Calculated properties

Compound, Symmetry, Method, Result, observed
VIr, Cmmm, r2SCAN, cell volume per atom 13.7 Å³ per atom, VIr (P4/mmm): volume = 14.00 Å³/atom (diffraction)
rhombohedral ScTi6Ge4, R-3m, r2SCAN, electron occupation of the 3d subshell per scandium atom 1.9; band center ε_3d − E_F of occupied Sc states -1.75 eV; electron occupation of the 3d subshell per titanium atom 2.9; band center ε_3d − E_F of occupied Ti states -1.66 eV; electron occupation of the 4s subshell per germanium atom 1.4; band center ε_4s − E_F of occupied Ge states -9.01 eV, -
rhombohedral Sc4Co2CuZn, R-3m, r2SCAN, absorption cross section per unit volume of a small sphere in water from 400 to 700 nm 19 μm²/μm³; absorption cross section per unit volume of a small sphere in water from 700 to 1350 nm 8.9 μm²/μm³, -
orthorhombic LiSbOS, Pca2_1, r2SCAN+rVV10, formation energy per atom -1.26 eV per atom, -
rhombohedral LaAu4Zn2Al, R-3m, r2SCAN, formation energy per atom -0.52 eV per atom, -
La2SiO5, C2/c, r2SCAN, shear modulus μ 33.1 GPa; Young's modulus E 84.3 GPa; Poisson's ratio σ 0.27; crystallographic density D_x 4.93 g cm⁻³; bulk modulus B 56.4 GPa; universal anisotropy index A^U 2.1, -
trigonal Cm2GeBr2, P-3m1, r2SCAN+rVV10, total moment μ_tot 0.00 μB per formula unit, -
tetragonal LaMg2In2, P4/nmm, r2SCAN, formation energy per atom -0.42 eV per atom, -
hexagonal NbRuB, P-62m, r2SCAN, absorption cross section per unit volume of a small sphere in water from 400 to 700 nm 7.3 μm²/μm³; absorption cross section per unit volume of a small sphere in water from 700 to 1350 nm 3.4 μm²/μm³, -
orthorhombic Sc2Rh5Sn, Pbam, r2SCAN, average Bader volume of Sc 9.5 Å³; average Bader volume of Rh 17.8 Å³; average Bader volume of Sn 16.4 Å³, -
monoclinic ruthenium oxide (RuO2), P2_1/c, r2SCAN, electron occupation of the 4d subshell per ruthenium atom 6.0; band center ε_4d − E_F of occupied Ru states -3.77 eV; electron occupation of the 2p subshell per oxygen atom 4.8; band center ε_2p − E_F of occupied O states -5.02 eV, -
MgIr6Ga5, Cmmm, r2SCAN, Re(ε) at 633 nm 3.4; ε″(633 nm) 17, -
orthorhombic NbZn5, Cmmm, r2SCAN, "CIELAB lightness L* 75; CIELAB a* (+ red, − green) 1; CIE 1976 b* coordinate 3; chroma C* 3", -
TiPdGe, Pnma, r2SCAN, imaginary part of the interband dielectric function at 0.5 eV 44; imaginary part of the interband dielectric function at 0.75 eV 42; imaginary part of the interband dielectric function at 1 eV 42; imaginary part of the interband dielectric function at 1.25 eV 40; imaginary part of the interband dielectric function at 1.5 eV 36; imaginary part of the interband dielectric function at 2 eV 24, -
orthorhombic V3CP, Cmcm, r2SCAN, V 3d partial density of states at the Fermi level per eV per V atom 1.05; C 2p partial density of states at the Fermi level per eV per C atom 0.090; P 3p partial density of states at the Fermi level per eV per P atom 0.075, -
TiFe6Sn6, P6/mmm, r2SCAN, absorption cross section per unit volume of a small sphere in water from 400 to 700 nm 12 μm²/μm³; absorption cross section per unit volume of a small sphere in water from 700 to 1350 nm 4.0 μm²/μm³, -